First-principles data

orthorhombic CaPdAuAl₂ (space group Fmm2) by HSE12s+SOC => volume 20 Å³ per atom
tetragonal V₂CoOs (space group P4/mmm) by DFT-PBEsol => volume 13 Å³ per atom
monoclinic ordered Sr₂Zn₀.₅Cd₀.₅O₃ (space group C2/m) by AM05 => volume 16 Å³ per atom
AgCu2 (space group I4/mmm) by DFT-PBEsol => volume 13 Å³ per atom
IrRhGa8Al2 (space group I422) by OFR2 => volume 16 Å³ per atom
SrTiF6 (space group R-3m) by DFT-PBEsol => volume 13 Å³ per atom
hcp Hf (space group P6₃/mmc) by DFT-PBEsol => volume 22 Å³ per atom; vs experiment: volume 22.38 Å³/atom (diffraction)
Fe2Ni3 (space group C2/m) by MEAM (force field) => volume 11 Å³ per atom
monoclinic TlCuTiSe₃ (space group P2₁/m) by DFT-PBEsol => volume 22 Å³ per atom
monoclinic Hg₂Mg₄SSe₅ (space group Cm) by hybrid DFT (HSE06) => volume 27 Å³ per atom
β-Ga2O3 (space group C2/m) by SevenNet-0 (machine-learned potential) => volume 11 Å³ per atom; vs experiment: volume 10.44 Å³/atom (273 K, diffraction)
NbRu (space group P4/mmm) by DFT (r2SCAN) => volume 16 Å³ per atom; vs experiment: volume 15.21 Å³/atom (diffraction)
tetragonal PrMnGe (space group P4/nmm) by DFT (r2SCAN) (remark: doubtful) => volume 23 Å³ per atom
V3Rh7 (space group C2/m) by r2SCAN+rVV10 => volume 13 Å³ per atom
EuCa2SnPb3 (space group C2/c) by DFT-PBEsol => volume 31 Å³ per atom
trigonal Pt₂AuTe₃ (space group P3̄m1) by PET-MAD-S 1.6 (machine-learned potential) => volume 24 Å³ per atom
InGa3Se3S (space group Pm) by rev-vdW-DF2 => volume 25 Å³ per atom
trigonal ordered CdS₀.₅Se₀.₅ (space group P3m1) by DFT-PBEsol => volume 26 Å³ per atom
rhombohedral HfZr₂Co₉ (space group R3̄m) by DFT-PBEsol => volume 12 Å³ per atom
TiPdGe (space group P63mc) by DFT-PBEsol => volume 16 Å³ per atom; vs experiment: TiPdGe (P-62m): volume 15.52 Å³/atom (293 K, diffraction)
tetragonal RbCaF₃ (space group P4/mbm) by r2SCAN+D3(BJ)-ATM => volume 17 Å³ per atom; vs experiment: RbCaF3 (Pm-3m): volume 17.56 Å³/atom (diffraction)
trigonal CsLiTeCl₆ (space group P312) by AM05 => volume 34 Å³ per atom
trigonal Na₆OTe₂ (space group P3̄m1) by DFT (r2SCAN) => volume 23 Å³ per atom
orthorhombic Sn₂OFBr (space group Cmme) by DFT (r2SCAN) => volume 20 Å³ per atom
Ga4NP2As (space group P3m1) by DFT-PBEsol => volume 18 Å³ per atom
NbMoW2 (space group Imm2) by DFT (r2SCAN) => volume 16 Å³ per atom
trigonal ordered Zn₀.₁₂₅Hg₀.₈₇₅Se₀.₅Te₀.₅ (space group P3m1) by DFT (r2SCAN) => volume 32 Å³ per atom
tetragonal SrAg₃Ga (space group I4mm) by DFT (r2SCAN) => volume 23 Å³ per atom
hexagonal Ca₃PdIn₃Ge₂ (space group P6̄2m) by DFT (r2SCAN) => volume 23 Å³ per atom
trigonal MgZn₂P₂ (space group P3̄m1) by DFT (r2SCAN) => volume 17 Å³ per atom
orthorhombic ordered In₀.₈Ga₀.₂Te (space group Immm) by DFT (r2SCAN) => volume 29 Å³ per atom
monoclinic Ba₄AgP (space group P2/m) by PET-MAD-S 1.6 (machine-learned potential) => volume 50 Å³ per atom